formula; symmetry; system; measured; functional; remark; result
HfZrTiN3; Imm2; +1.5% biaxial strain in the (001) plane; -; rev-vdW-DF2; -; "DOS within ~0.2 eV of EF 0.399 states/eV per atom; strain-induced change in total energy 7.999 meV per atom; direction-averaged in-plane stress σip (positive for tension) 7.464 GPa"
cubic Laves phase ZrZn2; -; at 6 GPa; -; SCAN; -; DOS within ~0.2 eV of EF 1.194 states/eV per atom
rhombohedral magnesium zinc selenide MgZn3Se4; R-3m, #166; -; -; PBE; without LO-TO splitting; highest optical phonon frequency at Γ 269 cm⁻¹
trigonal Hf2MoCN2; P3m1, #156; -1% biaxial strain in the (0001) plane; -; PBEsol; -; "DOS within ~0.2 eV of EF 0.343 states/eV per atom; strain-induced change in total energy 3.486 meV per atom; direction-averaged in-plane stress σip (positive for tension) -4.720 GPa"
Pt2OTe; -; ultrathin sheet; -; LDA; without LO-TO splitting; highest optical phonon frequency at Γ 370 cm⁻¹
tetragonal GdLaAg4Sn4 intermetallic; P4mm, #99; +1% biaxial strain in the (110) plane; -; PBEsol; -; "max. atomic spin moment ms 6.746 Bohr magnetons; strain-induced change in total energy 1.615 meV per atom; direction-averaged in-plane stress σip (positive for tension) 1.227 GPa"
NbAg5Sn2; Pmm2; -; -; r2SCAN; -; DOS within ~0.2 eV of EF 0.501 states/eV per atom
trigonal NiAgCu2 intermetallic; P-3m1, #164; -; -; EAM (force field); -; "arithmetic mean of the Voigt and Reuss shear moduli 29.90 GPa; Young's modulus E in the Hill approximation 82.60 GPa; C11 147.7 GPa; C12 101.1 GPa; C13 83.36 GPa; C33 220.2 GPa"
orthorhombic Ti2GaAl intermetallic; Cmmm, #65; +1.5% uniaxial strain along [010]; -; PBE; without LO-TO splitting; highest optical phonon frequency at Γ 324 cm⁻¹
rhombohedral Sc2Cl3Br3; R3, #146; -; -; PBE+D3(BJ); -; static εr 8
Sc4AlBN6; P3m1; -; -; PBEsol; -; harmonic average of the effective mass of holes over crystal directions 4.915 m_0
Fe4GeSi3; R3; -; -; PET-OMat-S (machine-learned potential); without LO-TO splitting; highest optical phonon frequency at Γ 448 cm⁻¹
trigonal In3GaSe3S; P3m1, #156; +1% biaxial strain in the (0001) plane; -; GLLB-SC; -; average electron effective mass 0.11 m_0
fcc Fe; Fm-3m; -; volume 11.89 Å³/atom (diffraction); r2SCAN; "not the ground state; doubtful"; V/N 12 Å^3/atom
In2GaAs2Sb; P3m1; -; -; WC; -; DOS within ~0.2 eV of EF 0.077 states/eV per atom
orthorhombic W2Se3Te; Pmm2, #25; -; -; PBE+D3(BJ); -; V/N 21 Å^3/atom
triclinic SrB2CrO6; P-1, #2; -; -; PBE+U; -; max. atomic spin moment ms 2.190 Bohr magnetons
trigonal cadmium zinc oxide Cd5ZnO6; P-3m1, #164; -; -; LDA; -; V/N 12 Å^3/atom
rhombohedral GeGa2Te4; R3m, #160; -; -; rev-vdW-DF2; -; "density 6.324 g/cc; average distance from each atom to its closest neighbor 2.801 Å; unit cell dimension a 4.074 Å; cell length c 39.59 Å; mean distance between the gallium site and the 6 closest atoms 2.878 Å"
trigonal indium gallium nitride InGaN2; P3m1, #156; +1.2% shear strain between [0001] and [1-100]; -; PBEsol; -; "average distance from each atom to its closest neighbor 1.992 Å; shortest N–neighbor distance in the first coordination shell 1.923 Å; distance from N to its farthest first-shell neighbor 2.171 Å"
cubic hafnium cobalt silicide HfCoSi; F-43m, #216; on the lattice of VCoSi; -; PBE; doubtful; magnetic moment per atom 0.0 Bohr magnetons per atom
rhombohedral Al2PAs; R3m, #160; +1.2% shear strain between [0001] and [1-100]; -; GFN1-xTB (tight binding); -; "strain-induced change in total energy 0.275 meV per atom; stress in shear 0.340 GPa"
hexagonal thorium silicide ThSi; P6_3/mmc, #194; +1.5% uniaxial strain along [0001]; -; PBEsol; -; lowest optical-branch frequency at the BZ center (negative for an imaginary mode) 54.81 cm⁻¹
monoclinic SnGeS2; Cm, #8; -; -; PET-OMat-S (machine-learned potential); -; V/N 23 Å^3/atom
tetragonal Ir2Pd intermetallic; I4/mmm, #139; -1.5% uniaxial strain along [001]; -; PET-MAD-S 1.6 (machine-learned potential); -; "strain-induced change in total energy 2.897 meV per atom; uniaxial normal stress (compression negative) -4.169 GPa"
monoclinic aluminum tantalum oxide AlTaO4; C2/m, #12; -2.25% uniaxial strain along [010]; -; mBJ; -; calculated band-gap energy 5.5 eV
tetragonal hafnium zirconium oxide Hf2Zr3O10; I4/mmm, #139; +2.4% biaxial strain in the (001) plane; -; MACE-MPA-0 (machine-learned potential); -; V/N 12 Å^3/atom
TiWCoAl5; P4/mmm; -; -; SevenNet-l3i5 (machine-learned potential); -; formation enthalpy -0.2 eV atom⁻¹
orthorhombic BaSrHfSnO6; Pmmm, #47; -; -; PBE; -; V/N 14 Å^3/atom
monoclinic zirconium hafnium silicide ZrHf3Si4; Pm, #6; at 2 GPa; -; PBE; -; DOS within ~0.2 eV of EF 0.226 states/eV per atom
trigonal WSSe; P3m1, #156; +2.4% biaxial strain in the (0001) plane, other dimensions held; WSSe (alloy, P63/mmc): optical gap 1.77 eV (1 layer, micro-photoluminescence peak); HSE06@PBE; -; calculated minimum direct band gap 1.428 eV
monoclinic TaTi3Si3Ge; Pm, #6; -; -; PBEsol; -; DOS within ~0.2 eV of EF 0.598 states/eV per atom